DFT results

Crystal; Space group; System; Functional; Remark; Result; observed
alpha-LiMgP; -; +1% strain applied along the [110] axis; GW (G₀W₀@PBE); -; calculated Eg 2.30 eV; unstrained LiMgP (cubic MgAgAs type (C1b, half-Heusler), F-43m): band gap 2.3 eV (powder, 300 K, UV-Vis diffuse reflectance)
TiSn₃O₈; Cmmm; -; DFT (r2SCAN); -; calculated Eg 2.34 eV; -
SiGe; Cm; -; GFN1-xTB (tight binding); -; volume 23.1 Å³/atom; -
HfZrO4; Pc; -1% biaxial strain in the (100) plane; HSE06@PBE; -; calculated direct gap Eg,dir 5.871 eV; -
CsCl-type NiAl; -; under uniaxial strain of +3.6% in the [001] direction, other dimensions fixed; DFT-PBE; without LO-TO splitting; maximum zone-center phonon frequency (no LO-TO splitting) 281 cm-1; -
Sr4Bi3; I-43d; -; vdW-DF-C09; -; volume 36.1 Å³/atom; volume 36.81 Å³/atom (diffraction)
Mg₂ZnO₃; P-3m1; -3% strain applied along the [0001] axis; SevenNet-0 (machine-learned potential); without LO-TO splitting; maximum zone-center phonon frequency (no LO-TO splitting) 604 cm-1; -
TaNbO₄; Pmmm; -; SevenNet-0 (machine-learned potential); -; "shear modulus (VRH average) 69.46 GPa; Hill Young's modulus EH 188.5 GPa; isotropic Poisson ratio (VRH) 0.357; polycrystalline longitudinal sound velocity 6.357 km s⁻¹; transverse elastic wave velocity in the polycrystal 3.001 km s⁻¹; θD from the mean sound velocity 437.6 K"; -
NbNO; I4₁md; -1% strain applied along the [110] axis; PET-OMat-S (machine-learned potential); -; volume 13.7 Å³/atom; unstrained NbNO (P21/c): volume 10.65 Å³/atom (diffraction)
HfSn₃O₈; P2; -; HSEsol; -; calculated direct gap Eg,dir 3.601 eV; -
GaSe; -; two-dimensional structure, uniaxially strained by +1.5% along a shortest lattice vector, transverse dimensions unchanged; DFT (LDA); -; EA 3.92 eV; -
ZrSnS₄; Cmmm; -; PET-OMat-S (machine-learned potential); -; volume 23.7 Å³/atom; -